When tetragonal K1 Sb1 Te2 (space group P4mm) is calculated with TASK, the computed band gap is 0.51 eV.

When tetragonal Ca2 Li1 O1 Sb1 (space group P4/mmm) is calculated with r2SCAN50, the computed band gap is 3.07 eV.

We ran r2SCAN meta-GGA on tetragonal Mn1 Se4 Sn1 Tl2 (space group I-42m) and found that its computed band gap is 0.95 eV.

When InSnF5 (space group Immm) is calculated with r2SCAN+SOC, the computed band gap is 2.47 eV.

When trigonal Al1 B1 P2 (space group P3m1) (under uniaxial strain of +1% in the [11-20] direction) is calculated with PBEsol+D3(BJ) (remark: doubtful: the gap is so narrow that the bands may be crossed or inverted), the computed band gap is 0.13 eV.

When cubic Cu1 Ge1 Sb1 (space group P213) is calculated with HISS, the computed band gap is 0.00 eV.

We ran CAM-B3LYP on trigonal ordered MgS0.5Te0.5 (space group P3m1) (+2.25% biaxial strain parallel to (0001), zero out-of-plane strain) and found that its computed band gap is 5.03 eV.

We ran HSE06+D3 on monoclinic As1 S3 Zn1 (space group C2/m) (+1.5% biaxial strain parallel to (001), zero out-of-plane strain) and found that its computed band gap is 2.60 eV.

We ran r2SCAN+rVV10 on ZrRu2TaN4 (space group P2/m) and found that its computed band gap is 0.00 eV.

When rhombohedral F6 Ir1 Sn1 (space group R-3) is calculated with vdW-DF-cx, the computed band gap is 0.00 eV.

When AlNbO4 (space group Cmmm) is calculated with AM05, the computed band gap is 1.41 eV.

We ran GAM on TiMnCoGe (space group F-43m) (remark: doubtful: the gap is so narrow that the bands may be crossed or inverted) and found that its computed band gap is 0.08 eV.

When InGa6As5Sb2 (space group Imm2) (at 4.5 GPa) is calculated with HSEsol, the computed band gap is 0.84 eV.

We ran RS-DDH on orthorhombic F2 H1 K3 (space group Immm) and found that its computed band gap is 7.68 eV.

When wolframite-type ScNbO4 (space group P2/c) (+2% uniaxial strain along [001]) is calculated with HISS, the computed band gap is 6.02 eV. Measurements on unstrained ScNbO4 (monoclinic wolframite-type, P2/c) find a band gap of 4.8 eV (powder, UV-vis diffuse reflectance).

We ran DFT-LDA on InBN2 (space group P-4m2) and found that its computed band gap is 0.85 eV.

When rhombohedral Cl3 Ge1 Na1 (space group R3c) (+2.25% biaxial strain parallel to (0001), zero out-of-plane strain) is calculated with DD-r2SCANH, the computed band gap is 6.82 eV.

We ran HSE06 hybrid DFT on monoclinic Au2 Ba1 S2 Se2 Sn1 (space group C2) (constrained to the BaAg2SnS2Se2 lattice) and found that its computed band gap is 0.69 eV.

When K3Sb (space group P63/mmc) is calculated with PBEsol+D3(BJ), the computed band gap is 0.53 eV. When it is measured, the band gap is 1.1 eV (hexagonal, n-type photocathode).

We ran LDA (VWN) on monoclinic Pd1 Se2 (space group P21/c) (ε_biax = +2% in the (001) plane) and found that its computed band gap is 0.00 eV. As measured, unstrained Pd1 Se2 (distorted pyrite-type orthorhombic, Pbca) has a band gap of 0.4 eV.

We ran HISS+SOC on trigonal Ge1 Si1 Sn1 (space group P3m1) and found that its computed band gap is 0.19 eV.

When trigonal Al1 As2 Ga3 P2 (space group P3m1) is calculated with r2SCAN50, the computed band gap is 4.09 eV.

We ran DFT (PBEsol) on monoclinic ordered Sn0.25Si0.75 (space group Cm) and found that its computed band gap is 0.24 eV.

When rhombohedral Mg1 Te1 (space group R-3m) (under uniaxial strain of -2% in the [11-20] direction) is calculated with vdW-DF, the computed band gap is 2.47 eV. Measurements on unstrained Mg1 Te1 (phase not stated) find a band gap of 3.49 eV.